[PET-OMat-S (machine-learned potential)] Ni2Pt4Ge3 [Amm2, no. 38]: volume = 14.9 Å³/atom
[GGA-PBEsol] PbHfO2S [P4/mmm], at 5 GPa: volume = 16.5 Å³/atom
[GGA-PBE] ordered Ge0.1875Si0.8125 [Cm, no. 8], +1% strain applied along the [100] axis: volume = 21.2 Å³/atom
[SevenNet-l3i5+D3(BJ) (machine-learned potential)] baddeleyite-type HfO2: volume = 11.5 Å³/atom; vs measured: volume 11.53 Å³/atom (diffraction)
[rigid-ion Morse (force field)] SnZr3Ba4O12 [P4/mmm, no. 123]: volume = 14.6 Å³/atom
[MACE-MPA-0 (machine-learned potential)] Al2Sc2YAs5 [R3m, no. 160]: volume = 20.6 Å³/atom
[PBE+SOC] CdCsI2Br [Fmmm, no. 69]: volume = 40.7 Å³/atom
[PET-OMAD-S (machine-learned potential)] WCaBa2O6 [I4/m, no. 87], biaxial ε_∥ = -1.5%, (110) plane: volume = 14.3 Å³/atom; vs measured: unstrained WCaBa2O6 (I4/m): volume 14.81 Å³/atom (diffraction)
[GGA-PBE] TiZrHfN3 [P3m1, no. 156], +0.5% strain applied along the [0001] axis: volume = 11.2 Å³/atom
[PET-MAD-S 1.6+D3(BJ) (machine-learned potential)] thiogallate-type Al2CdS4, biaxial ε_∥ = -1%, (110) plane: volume = 22.0 Å³/atom; vs measured: unstrained Al2CdS4 (I-4): volume 22.82 Å³/atom (diffraction)
[GGA-PBE] GaSb [P6_3/mmc, no. 194]: volume = 24.8 Å³/atom
[PBE+D3(BJ)] ordered GaAs0.25P0.75 [P-43m, no. 215]: volume = 21.0 Å³/atom
[SevenNet-0 (machine-learned potential)] ordered Sn0.375Si0.625 [R3m, no. 160]: volume = 25.5 Å³/atom
[SevenNet-l3i5 (machine-learned potential)] In2GaP2Bi [P3m1], -0.5% biaxial strain in the (0001) plane: volume = 28.2 Å³/atom
[LDA] MoNbGe2Si2 [F222, no. 22]: volume = 14.4 Å³/atom
[LDA] Zn4RbAs3 [P4/mmm, no. 123], biaxial ε_∥ = -0.75%, (001) plane: volume = 20.7 Å³/atom; vs measured: unstrained Zn4RbAs3 (P4/mmm): volume 22.52 Å³/atom (200 K, diffraction)
[MACE-MPA-0 (machine-learned potential)] ordered PtGe0.125Si0.875 [Pm, no. 6]: volume = 15.4 Å³/atom
[r²SCAN] SnSiO4 [Pc], +1.5% biaxial strain in the (001) plane: volume = 17.6 Å³/atom
[PET-OMat-S (machine-learned potential)] HfZrNb2O8 [P2/m], -1.6% uniaxial strain along [001]: volume = 10.8 Å³/atom
[GGA-PBEsol] Mg3WO6 [R-3]: volume = 10.9 Å³/atom
[GGA-PBEsol] W2Ta2CN3 [Imm2, no. 44]: volume = 10.4 Å³/atom
[GGA-PBEsol] rhombohedral AgBiSe2 [R-3m]: volume = 23.8 Å³/atom; vs measured: volume 24.77 Å³/atom (diffraction)
[PET-OMat-S (machine-learned potential)] PbSb2O6-type SrSb2O6 [P-31m, no. 162], -2% strain applied along the [0001] axis: volume = 14.9 Å³/atom; vs measured: unstrained SrSb2O6 (P-31m): volume 14.35 Å³/atom (294 K, diffraction)
[PET-MAD-S 1.6 (machine-learned potential)] ordered Zr0.5Ti0.5N [P-6m2, no. 187], biaxial ε_∥ = +0.75%, (0001) plane: volume = 10.9 Å³/atom